Simulation summary

Tl$_4$Sm$_3$ErS$_8$ (#166) / r²SCAN+rVV10 (remark: 4f levels left out) / calculated SOC-corrected band gap 1.68 eV
SrPdSn3 (I4mm) / r2SCAN / calculated SOC-corrected band gap 0.00 eV
HfPd$_{12}$Al$_3$ (#123) / r2SCAN / calculated SOC-corrected band gap 0.00 eV
AuAs$_3$Te$_4$ (#139) / HSE06 / calculated SOC-corrected band gap 0.00 eV
Ba$_2$IrPdN (#123) / r²SCAN+rVV10 / calculated SOC-corrected band gap 0.00 eV
B2 osmium monosilicide / HSE06 / calculated SOC-corrected band gap 0.00 eV; vs measured: OsSi (cubic FeSi type, P213): band gap 0.34 eV (300 K)
Y4SbAsS2 (P2/m) / r2SCAN / calculated SOC-corrected band gap 0.00 eV
PtTe (R-3m) / HSE06 / calculated SOC-corrected band gap 0.00 eV; vs measured: band gap 0 eV (a metal, no gap)